Computed values

LaS (space group P63/mmc); DFT (PBEsol); crystallographic density D_x: 5.652 g cm⁻³; ⟨d_NN⟩: 2.937 Å; cell parameter a: 3.985 Å; unit-cell parameter c: 7.304 Å; mean S-site bond distance (CN = 6): 2.937 Å; vs lab value: LaS (cubic, Fm-3m): density = 5.61 g/cm³ (298 K)
Ni2Si (space group No. 139); DFT (PBEsol); crystallographic density D_x: 6.667 g cm⁻³; ⟨d_NN⟩: 2.277 Å; cell parameter a: 3.624 Å; unit-cell parameter c: 5.517 Å; mean Ni-site bond distance (CN = 10): 2.488 Å; vs lab value: Ni2Si (δ, Pnma): density = 7.27 g/cm³
15R-SiC (space group R3m); DFT (PBEsol); crystallographic density D_x: 3.216 g cm⁻³; ⟨d_NN⟩: 1.886 Å; cell parameter a: 3.080 Å; unit-cell parameter c: 37.79 Å; shortest Si–X distance (X any atom): 1.885 Å; vs lab value: density = 3.21 g/cm³ (15R), a = 3.073, c = 37.7 Å (15R)
cubic BAs (space group F-43m); DFT (PBEsol); crystallographic density D_x: 5.221 g cm⁻³; ⟨d_NN⟩: 2.069 Å; cell parameter a: 4.778 Å; mean As-site bond distance (CN = 4): 2.069 Å; vs lab value: density = 5.22 g/cm³ (zincblende, 300 K), a = 4.777 Å (cubic, 298 K)
Li3Al2 (space group No. 166); DFT (PBEsol); crystallographic density D_x: 1.565 g cm⁻³; ⟨d_NN⟩: 2.714 Å; cell parameter a: 4.429 Å; unit-cell parameter c: 14.02 Å; mean Al-site bond distance (CN = 14): 2.917 Å; vs lab value: a = 4.482, c = 14.18 Å (powder X-ray diffraction)
Ba2InNbO6 (space group Fm-3m); DFT (r2SCAN); crystallographic density D_x: 6.692 g cm⁻³; ⟨d_NN⟩: 2.198 Å; cell parameter a: 8.311 Å; mean Nb-site bond distance (CN = 6): 1.991 Å; vs lab value: a = 8.282 Å (diffraction)
In (space group No. 139), +1% biaxial strain in the (001) plane; DFT (PBEsol); crystallographic density D_x: 7.393 g cm⁻³; ⟨d_NN⟩: 3.276 Å; perpendicular strain ε_⊥ along the (001) normal: -1.230 %; vs lab value: unstrained In (face-centred tetragonal, I4/mmm): density = 7.3 g/cm³ (293 K)
Ga2AlNAs2 (space group No. 119); DFT (r2SCAN); crystallographic density D_x: 4.957 g cm⁻³; ⟨d_NN⟩: 2.249 Å; cell parameter a: 3.747 Å; unit-cell parameter c: 15.76 Å; mean Ga-site bond distance (CN = 2): 2.104 Å
Ba3Zn2Cd (space group P-3m1); DFT (PBEsol); crystallographic density D_x: 5.457 g cm⁻³; ⟨d_NN⟩: 3.482 Å; cell parameter a: 5.732 Å; unit-cell parameter c: 7.008 Å; avg. distance from Cd to its 8 NNs: 3.525 Å; avg. distance from Zn to its 8 NNs: 3.500 Å
Hf2VN3 (space group No. 164); DFT (PBEsol) (remark: doubtful); crystallographic density D_x: 11.90 g cm⁻³; ⟨d_NN⟩: 2.168 Å; cell parameter a: 3.121 Å; unit-cell parameter c: 7.440 Å; mean V-site bond distance (CN = 6): 2.128 Å
β-tin Si (space group No. 141); DFT (PBEsol); crystallographic density D_x: 3.107 g cm⁻³; ⟨d_NN⟩: 2.488 Å; cell parameter a: 4.802 Å; unit-cell parameter c: 2.604 Å; shortest Si–X distance (X any atom): 2.488 Å; vs lab value: Si (Fd-3m): density = 2.33 g/cm³ (bulk)
TiSiO4 (space group No. 65); DFT (PBEsol); crystallographic density D_x: 4.274 g cm⁻³; ⟨d_NN⟩: 1.822 Å; cell parameter a: 6.225 Å; unit-cell edge length b: 6.283 Å; unit-cell parameter c: 2.780 Å; mean Ti-site bond distance (CN = 6): 1.936 Å
Ta2VTiC2 (space group No. 156); DFT (PBEsol); crystallographic density D_x: 10.60 g cm⁻³; ⟨d_NN⟩: 2.115 Å; cell parameter a: 3.025 Å; unit-cell parameter c: 9.586 Å; mean Ti-site bond distance (CN = 3): 2.125 Å
antifluorite Rb2Se, -2.25% biaxial strain in the (001) plane; DFT (r2SCAN); crystallographic density D_x: 3.267 g cm⁻³; ⟨d_NN⟩: 3.456 Å; shortest Rb–X distance (X in the first shell): 3.456 Å; distance from rubidium to the furthest atom in its first coordination sphere: 3.456 Å; perpendicular strain ε_⊥ along the (001) normal: 1.838 %; vs lab value: unstrained Rb2Se (cubic, Fm-3m): density = 3.22 g/cm³ (298 K)
CaTa2O6 (space group No. 162); DFT (PBEsol); crystallographic density D_x: 6.946 g cm⁻³; ⟨d_NN⟩: 2.034 Å; cell parameter a: 5.269 Å; unit-cell parameter c: 4.952 Å; mean Ta-site bond distance (CN = 6): 1.990 Å
VF2 (space group No. 225); DFT (PBEsol); crystallographic density D_x: 4.482 g cm⁻³; ⟨d_NN⟩: 2.204 Å; cell parameter a: 5.089 Å; mean F-site bond distance (CN = 4): 2.204 Å; vs lab value: VF2 (tetragonal, P42/mnm): density = 3960 kg/m³
CdAlGaS4 (space group No. 82); DFT (PBEsol); crystallographic density D_x: 3.625 g cm⁻³; cell parameter a: 5.528 Å; avg. distance from Al to its 4 NNs: 2.263 Å
Si3NbN4 (space group No. 221); DFT (PBEsol); crystallographic density D_x: 4.936 g cm⁻³; ⟨d_NN⟩: 2.140 Å; cell parameter a: 4.281 Å; mean Si-site bond distance (CN = 6): 2.140 Å
Al2BSb3 (space group No. 156); DFT (PBEsol); crystallographic density D_x: 4.668 g cm⁻³; ⟨d_NN⟩: 2.475 Å; cell parameter a: 4.131 Å; unit-cell parameter c: 10.35 Å; mean first-shell distance at the Sb site: 2.538 Å
Sb4C3 (space group No. 166); DFT (PBEsol); crystallographic density D_x: 6.771 g cm⁻³; ⟨d_NN⟩: 2.252 Å; cell parameter a: 3.390 Å; unit-cell parameter c: 38.66 Å; mean Sb-site bond distance (CN = 4): 2.452 Å
Si2P2O (space group No. 36); DFT (PBEsol); crystallographic density D_x: 2.474 g cm⁻³; ⟨d_NN⟩: 1.889 Å; cell parameter a: 10.04 Å; unit-cell edge length b: 6.184 Å; unit-cell parameter c: 5.801 Å; mean P-site bond distance (CN = 3): 2.245 Å
CuPt (space group No. 187); DFT (PBEsol); crystallographic density D_x: 15.97 g cm⁻³; ⟨d_NN⟩: 2.643 Å; cell parameter a: 2.697 Å; unit-cell parameter c: 4.270 Å; mean Cu-site bond distance (CN = 12): 2.670 Å; vs lab value: CuPt (rhombohedral mineral, R-3m): density = 15.63 g/cm³ (calculated from X-ray cell)
alpha-Sn, -0.8% biaxial strain in the (110) plane; DFT (r2SCAN); crystallographic density D_x: 5.628 g cm⁻³; ⟨d_NN⟩: 2.829 Å; shortest Sn–X distance (X in the first shell): 2.829 Å; distance from tin to the furthest atom in its first coordination sphere: 2.838 Å; perpendicular strain ε_⊥ along the (110) normal: 0.497 %; vs lab value: unstrained Sn (grey, diamond, Fd-3m): density = 5.75 g/cm³ (298 K)
RuWN (space group No. 129); DFT (r2SCAN); crystallographic density D_x: 14.31 g cm⁻³; ⟨d_NN⟩: 2.308 Å; cell parameter a: 2.823 Å; unit-cell parameter c: 8.702 Å; mean first-shell distance at the Ru site: 2.682 Å
SrMg2As2 (space group No. 164); DFT (PBEsol); crystallographic density D_x: 3.860 g cm⁻³; ⟨d_NN⟩: 2.770 Å; cell parameter a: 4.400 Å; unit-cell parameter c: 7.341 Å; mean As-site bond distance (CN = 4): 2.681 Å
VAlNAs (space group No. 156); DFT (PBEsol); crystallographic density D_x: 4.446 g cm⁻³; ⟨d_NN⟩: 2.045 Å; cell parameter a: 3.502 Å; unit-cell parameter c: 5.868 Å; mean V-site bond distance (CN = 3): 2.037 Å
GaIn2P3 (space group No. 156); DFT (PBEsol); crystallographic density D_x: 4.598 g cm⁻³; ⟨d_NN⟩: 2.447 Å; cell parameter a: 4.052 Å; unit-cell parameter c: 9.961 Å; mean In-site bond distance (CN = 4): 2.518 Å
Ta2VN3 (space group No. 187); DFT (r2SCAN); crystallographic density D_x: 12.48 g cm⁻³; ⟨d_NN⟩: 2.161 Å; cell parameter a: 2.885 Å; unit-cell parameter c: 8.400 Å; mean V-site bond distance (CN = 6): 2.116 Å
La2SbP (space group P4/mmm); DFT (PBEsol); crystallographic density D_x: 5.912 g cm⁻³; ⟨d_NN⟩: 3.114 Å; avg. distance from P to its 6 NNs: 3.115 Å; avg. distance from Sb to its 6 NNs: 3.115 Å
alpha-Zr (space group P63/mmc); DFT (PBEsol); crystallographic density D_x: 6.743 g cm⁻³; ⟨d_NN⟩: 3.153 Å; cell parameter a: 3.182 Å; unit-cell parameter c: 5.125 Å; mean Zr-site bond distance (CN = 12): 3.167 Å; vs lab value: density = 6.51 g/cm³ (hexagonal, 298 K), a = 3.232, c = 5.148 Å (α)
rock-salt NaCl (space group Fm-3m); DFT (PBEsol); crystallographic density D_x: 2.200 g cm⁻³; ⟨d_NN⟩: 2.804 Å; cell parameter a: 5.608 Å; mean Cl-site bond distance (CN = 6): 2.804 Å; vs lab value: density = 2.15 g/cm³ (initial density of shock specimen), a = 5.64 Å (cubic)
Hg2SeS (space group No. 115); DFT (PBEsol); crystallographic density D_x: 7.809 g cm⁻³; ⟨d_NN⟩: 2.584 Å; avg. distance from S to its 4 NNs: 2.563 Å; avg. distance from Se to its 4 NNs: 2.650 Å